Computed values

[DFT (PBEsol)] ordered W0.5Mo0.5S2, ultrathin sheet, uniaxially strained in-plane by +1.5%, normal to a shortest lattice vector, remaining dimensions unchanged (remark: doubtful): hole conductivity effective mass (directional harmonic mean) = 0.477 mₑ
[MACE-MPA-0 (machine-learned potential)] Cu2InScO4 (#164): volume = 13.7 Å3/atom
[PBE+D3(BJ)] CuSe (#194), initial structure: NiAs type: density of states N(E) averaged over approximately EF ± 0.2 eV = 0.569 states/eV per atom, average Fermi velocity = 6.206 10⁵ m/s, energy relative to the P63/mmc phase = -6.07 meV/atom
[DFT (PBE)] AgZrS2 (#160), lattice fixed to that of LiZrS2: density of states N(E) averaged over approximately EF ± 0.2 eV = 0.371 states/eV per atom, average Fermi velocity = 4.937 10⁵ m/s
[DFT (LDA)] Mn2IrCo (#12), at a pressure of 2.5 GPa (remark: not the ground state): density of states N(E) averaged over approximately EF ± 0.2 eV = 1.560 states/eV per atom, average Fermi velocity = 2.781 10⁵ m/s, maximum site-projected spin moment = 0.000 Bohr magnetons
[hybrid DFT (HSE06)] Hf3GeO8 (P2/m): calculated band gap = 4.09 eV
[DFT (PBEsol)] AuIn2Sn2Sb (#160), +1.2% isotropic strain within the (0001) plane: density of states N(E) averaged over approximately EF ± 0.2 eV = 0.435 states/eV per atom, mean in-plane normal stress in the tension-positive convention = 0.548 GPa
[DFT (PBE)] Ir2RhNiAl4 (#99): volume = 13.3 Å3/atom
[PBE+D3(BJ)] BiSb3Te6 (R3m), +0.5% uniaxial strain along [1-100]: total energy per atom referenced to zero strain = 0.123 meV/atom, uniaxial stress (tension positive) = 0.259 GPa
[SevenNet-0 (machine-learned potential)] HfTe (P-6m2): volume = 23.4 Å3/atom
[HSE03] Mn3GaN (#221): maximum site-projected spin moment = 2.876 Bohr magnetons; vs experiment: ordered moment = 2.34 μB (cubic, for Mn, 4.2 K)
[DFT (LDA)] AuCl, ultrathin sheet, lattice fixed to that of AuBr: electron affinity (EA) = 3.65 eV
[PBE+D3(BJ)] GeSiC2 (P-6m2), at 8 GPa (remark: doubtful): length of lattice vector c = 6.022 Å
[DFT (r2SCAN)] NiCu5 (#123): volume = 11.3 Å3/atom
[MACE-MPA-0 (machine-learned potential)] CsYSn2O6 (#121): E_form = -2.04 eV per atom
[PW91] Ru2RhNiAl4 (#166), under uniaxial strain of -1% in the [0001] direction: density of states N(E) averaged over approximately EF ± 0.2 eV = 0.193 states/eV per atom, total energy per atom referenced to zero strain = 1.233 meV/atom, uniaxial stress (tension positive) = -3.044 GPa
[DFT (PBEsol)] RuCo3Si8 (#65): E_form = -0.49 eV per atom
[DFT (PBEsol)] GeBiSbS4 (#119): E_form = -0.24 eV per atom
[PET-OMat-S (machine-learned potential)] TiMoNi3Al3 (R3m) (remark: without LO-TO splitting): ω_max(Γ) = 328 cm-1
[DFT (LDA)] Ge2Ga2Se5 (#164) (remark: doubtful: it includes the strain energy of another functional's geometry): E_form = -0.32 eV per atom
[DFT (r2SCAN)] Mg2La (Cmcm): unit cell dimension a = 3.342 Å, b lattice parameter = 17.96 Å, length of lattice vector c = 5.662 Å, mass per unit volume = 3.666 g/cm^3, average nearest-neighbor distance ⟨dNN⟩ = 3.319 Å, minimum pair distance r_min around Mg sites = 3.308 Å; vs experiment: Mg2La (Fd-3m): density = 3.677 g/cm³
[CHGNet 0.3.0 (machine-learned potential)] Ag2InSbO5 (#99) (remark: without LO-TO splitting): ω_max(Γ) = 747 cm-1
[HSE06@PBE] InGa2Al3P6 (#6), +1% isotropic strain within the (010) plane: calculated band gap = 2.13 eV
[hybrid DFT (HSE06)] zinc-blende AlAs: calculated band gap = 2.17 eV; vs experiment: band gap = 2.16 eV